InSb (space group P4/nmm)
functional: r2SCAN meta-GGA
ΔE$_{f}$: 0.0 eV atom⁻¹
lab value: InSb (F-43m): formation enthalpy -30.5 kJ/mol

PtSiY (space group P6$_{3}$/mmc)
functional: r2SCAN meta-GGA
ΔE$_{f}$: -1.3 eV atom⁻¹

Au$_{7}$B (space group R-3), treated as non-magnetic
functional: r2SCAN meta-GGA
ΔE$_{f}$: 0.2 eV atom⁻¹

FeMn$_{2}$Pd$_{6}$Zn (space group I-4m2)
functional: r2SCAN meta-GGA
ΔE$_{f}$: -0.4 eV atom⁻¹

CsFeSe$_{4}$V (space group I-4)
functional: r2SCAN meta-GGA
ΔE$_{f}$: -0.9 eV atom⁻¹

EuSO4 (space group R3m)
functional: r2SCAN+rVV10
ΔE$_{f}$: -2.3 eV atom⁻¹

Br$_{3}$S$_{4}$Si$_{2}$Ti (space group Imma)
functional: r2SCAN+rVV10
ΔE$_{f}$: -1.0 eV atom⁻¹

AlF$_{2}$HO (space group I4$_{1}$/amd)
functional: r2SCAN+rVV10
ΔE$_{f}$: -3.0 eV atom⁻¹